Q: What does r²SCAN+U give for SrHgO2 (space group R-3m)?
A: The magnetization M is 0.00 Bohr magnetons per atom.

Q: What does GGA-PBE give for VBO4 (space group I-4)?
A: The formation enthalpy is -2.35 eV per atom.

Q: What does r²SCAN give for Ce₂Pt₃Si₅ (space group Ibam, #72)?
A: The largest local moment is 0.90 Bohr magnetons, the saturation magnetic polarisation J_s is 0.00 T, the magnitude of the spin polarization at the Fermi level is 0.0 % and the ferromagnetic stabilization energy relative to the lowest competing magnetic order is -6 meV per magnetic atom.

Task: estimate the r²SCAN+U result for GaCrVF₆ (space group R3, #146).
Answer: calculated VBM–CBM gap 1.32 eV

Q: What does r²SCAN+D4 give for CCl₄-III?
A: The cell volume per atom is 25.0 Å^3/atom.

Q: What does GGA-PBE give for SrSO4 (space group Cmcm)?
A: The formation enthalpy is -2.22 eV per atom.
Measurements on SrSO4 (celestite, Pnma) find a formation enthalpy of -1453.2 kJ/mol (298 K).

Task: estimate the diffusion Monte Carlo on cohesion (with LDA's fixed nodes) result for Li2ZrBr4Cl2 (space group C2/m).
Answer: cohesive energy E_coh from diffusion quantum Monte Carlo 3.78 eV per atom

Task: estimate the LDA against the same mixture result for Li4Ni3GaGe2 (space group R3m) (compare: mixture).
Answer: ΔE_LDA vs. competing-phase mixture 17 meV/atom

Task: estimate the r²SCAN+U result for La₂NiInO₆ (space group P-1, #2).
Answer: largest local moment 1.07 Bohr magnetons, saturation magnetic polarisation J_s 0.09 T and ferromagnetic stabilization energy relative to the lowest competing magnetic order 8.2 meV per magnetic atom

Q: What does r²SCAN give for V2Al (space group I4/mmm)?
A: The magnetization M is 0.00 Bohr magnetons per atom.

Q: What does a Pourbaix diagram (r²SCAN, with tabulated energies of ions and oxides) give for eringaite (Ca₃Sc₂Si₃O₁₂)?
A: The base-10 logarithm of the solubility in mol/kg at pH 13 and a potential of 1 V is -6.7.

Task: estimate the r²SCAN+D4 result for BiSb (space group Cmc2₁, #36) (without spin polarization).
Answer: cell volume per atom 33.9 Å^3/atom

Task: estimate the r²SCAN+rVV10 result for TiOsS₂I₂ (space group Imm2, #44).
Answer: magnetization M 0.00 Bohr magnetons per atom

Q: What does r²SCAN give for double perovskite Ca₂CrReO₆?
A: The largest local moment is 2.24 Bohr magnetons, the saturation magnetic polarisation J_s is 0.10 T, the magnitude of the spin polarization at the Fermi level is 100 % and the ferromagnetic stabilization energy relative to the lowest competing magnetic order is -107 meV per magnetic atom.

Q: What does r²SCAN+rVV10 give for Tl₅YS₄ (space group P2/m, #10)?
A: The calculated VBM–CBM gap is 0.75 eV.

Q: What does HSE give for Ba2CuAgBi2 (space group P-6m2)?
A: The cell volume per atom is 32.5 Å^3/atom.

Q: What does r²SCANh give for NaAgMnTe₂ (space group Fdd2, #43)?
A: The cell volume per atom is 30.6 Å^3/atom.

Task: estimate the GGA-PBE result for MgMn2O4 (space group Imma).
Answer: largest local moment 3.59 Bohr magnetons, saturation magnetic polarisation J_s 0.32 T, magnitude of the spin polarization at the Fermi level 100 % and ferromagnetic stabilization energy relative to the lowest competing magnetic order -97 meV per magnetic atom
Measurements on MgMn2O4 (phase not stated) find a saturation moment per atom of 0.029 μB (4.2 K, approximate).

Task: estimate the GGA-PBE result for RbMnF4 (space group P4/mbm).
Answer: largest local moment 3.20 Bohr magnetons, saturation magnetic polarisation J_s 0.46 T and ferromagnetic stabilization energy relative to the lowest competing magnetic order 0.0 meV per magnetic atom
Experiment gives RbMnF4 (phase not stated) an ordered moment of 2.97 μB (for Mn, 1.5 K, neutron powder diffraction).

Q: What does r²SCAN+U give for Cs₆FeMo₂O₁₀ (space group P-1, #2)?
A: The largest local moment is 3.07 Bohr magnetons, the saturation magnetic polarisation J_s is 0.00 T and the ferromagnetic stabilization energy relative to the lowest competing magnetic order is -149 meV per magnetic atom.

Q: What does HSE give for Li₃AlSiO₅ (space group Pna2₁, #33)?
A: The calculated VBM–CBM gap is 6.41 eV.

Q: What does GGA-PBE give for HoB2C2 (space group P4/mbm)?
A: The formation enthalpy is -0.45 eV per atom.

Task: estimate the r²SCAN, harmonic result for RbLa₃O₅ (space group R3m, #160).
Answer: minimum optical phonon frequency at q = 0 (r2SCAN, imaginary given as negative) 48 1/cm, ω_max(Γ) (r2SCAN, no LO-TO splitting) 522 1/cm, lowest phonon frequency at cell-doubling wave vectors from r2SCAN (negative values denote imaginary modes) 20 1/cm, wavenumber of the largest imaginary mode at the r²SCAN level (written as negative, 0 if absent) 0 1/cm, maximum phonon frequency (r2SCAN) 581 1/cm and r2SCAN phonon frequency averaged over all modes 227 1/cm

Q: What does HSE give for KInTe₂ (space group I-42d, #122)?
A: The cell volume per atom is 41.6 Å^3/atom.
In the lab, KInTe2 (I4/mcm) shows a volume of 33.78 Å³/atom (296 K, diffraction).